Calculated properties

Task: estimate the r2SCAN result for tetragonal WFeNi6 intermetallic [P4/mmm] (at 10 GPa).
Answer: volume per atom 10.8 A^3/atom

Q: What does r2SCAN give for trigonal sodium iridium fluoride (Na2IrF6) [P-31m] (+1% (0001) biaxial strain)?
A: The volume per atom is 13.3 A^3/atom.

Task: estimate the PBEsol result for α-UH2O4 (+3% (100) biaxial strain).
Answer: volume per atom 10.8 A^3/atom
In the lab, unstrained UH2O4 (Pbca) shows a volume of 12.59 Å³/atom (diffraction).

Q: What does r²SCAN+rVV10 give for tetragonal Nb2Rh2GaBi intermetallic [I-42d]?
A: The volume per atom is 19.0 A^3/atom.

Q: What does HSE06 give for tetragonal strontium scandium niobium oxide (Sr2ScNbO6) [I4/m]?
A: The volume per atom is 13.1 A^3/atom.

Q: What does PBEsol give for rock-salt InAs [Fm-3m]?
A: The volume per atom is 22.6 A^3/atom.
In the lab, InAs (F-43m) shows a volume of 27.79 Å³/atom (diffraction).

Task: estimate the r2SCAN result for tetragonal Mo5Pd intermetallic [P4/mmm].
Answer: volume per atom 15.7 A^3/atom

Q: What does PET-OMat-S (machine-learned potential) give for Ni5AuIn9 [P31m]?
A: The volume per atom is 19.0 A^3/atom.

Task: estimate the PBEsol result for half-Heusler BiPtTb.
Answer: volume per atom 24.7 A^3/atom

Q: What does r2SCAN give for cubic strontium tin selenide (Sr3SnSe) [Pm-3m]?
A: The volume per atom is 39.0 A^3/atom.

Q: What does r2SCAN give for orthorhombic TiTaHfCo6Si6 [Fmm2] (at 15 GPa)?
A: The volume per atom is 11.9 A^3/atom.

Q: What does PBEsol give for Co3RuAl2 [Cm]?
A: The volume per atom is 11.7 A^3/atom.

Q: What does PBEsol give for SiPtGe [Pnma]?
A: The volume per atom is 17.2 A^3/atom.

Task: estimate the SevenNet-0 (machine-learned potential) result for tetragonal NbW7 intermetallic [P4/mmm] (under uniaxial strain of +1.2% in the [110] direction).
Answer: volume per atom 16.4 A^3/atom

Task: estimate the rVV10 result for C2H8N4O3 [P21/c] (at 1.5 GPa).
Answer: volume per atom 8.0 A^3/atom
Measurements on C2H8N4O3 (P21/c) at ambient pressure find a volume of 8.65 Å³/atom (293 K, diffraction).

Q: What does r2SCAN give for V6CrGe [R-3]?
A: The volume per atom is 13.0 A^3/atom.

Task: estimate the HSE06 result for tetragonal Ga2In3P4As [I-4m2] (at 1.5 GPa).
Answer: volume per atom 23.5 A^3/atom

Q: What does HSEsol give for trigonal Ti2ScPbBa2O9 [P-3m1]?
A: The volume per atom is 12.6 A^3/atom.

Q: What does MS1 give for cubic thallium mercury fluoride (TlHgF3) [Pm-3m]?
A: The volume per atom is 19.1 A^3/atom.

Task: estimate the PBEsol result for tetragonal Ta5Co intermetallic [P4/mmm].
Answer: volume per atom 16.4 A^3/atom

Q: What does LDA give for Ge2N2O [Cmc21] (+2% uniaxial strain along [010])?
A: The volume per atom is 13.5 A^3/atom.
Experimentally, unstrained Ge2N2O (Cmc21) has a volume of 13.68 Å³/atom (diffraction).

Task: estimate the PBEsol result for orthorhombic CrIr5 intermetallic [Cmmm] (ferromagnetic alignment).
Answer: volume per atom 13.7 A^3/atom

Task: estimate the r2SCAN result for orthorhombic indium aluminum arsenide (InAl7As8) [Pmm2].
Answer: volume per atom 23.5 A^3/atom

Task: estimate the PBEsol result for hexagonal Al6AgCuLa6Si4 [P-62m].
Answer: volume per atom 21.7 A^3/atom

Task: estimate the r2SCAN result for orthorhombic SiCoGe [Pnma].
Answer: volume per atom 14.0 A^3/atom

Task: estimate the r2SCAN result for trigonal barium magnesium copper phosphide (BaMgCu2P2) [P-3m1].
Answer: volume per atom 18.7 A^3/atom

Q: What does PBEsol give for tetragonal La4Ag3Au intermetallic [P4/mmm] (at 2 GPa)?
A: The volume per atom is 25.4 A^3/atom.

Q: What does PBEsol give for orthorhombic Be2Mg3Se4Te [Imm2]?
A: The volume per atom is 23.0 A^3/atom.

Task: estimate the HSE06 result for rhombohedral Y2SiSe [R-3m].
Answer: volume per atom 24.7 A^3/atom

Q: What does HSE06 give for NbW2Pt2Al4 [C222] (at 4 GPa)?
A: The volume per atom is 15.1 A^3/atom.

Q: What does PBEsol give for orthorhombic Zr2Ni3 intermetallic [Cmce]?
A: The volume per atom is 14.9 A^3/atom.

Task: estimate the PET-OMat-S (machine-learned potential) result for orthorhombic calcium titanium oxide (CaTi2O4) [Cmcm].
Answer: volume per atom 10.9 A^3/atom
Experiment gives it a volume of 10.87 Å³/atom (diffraction).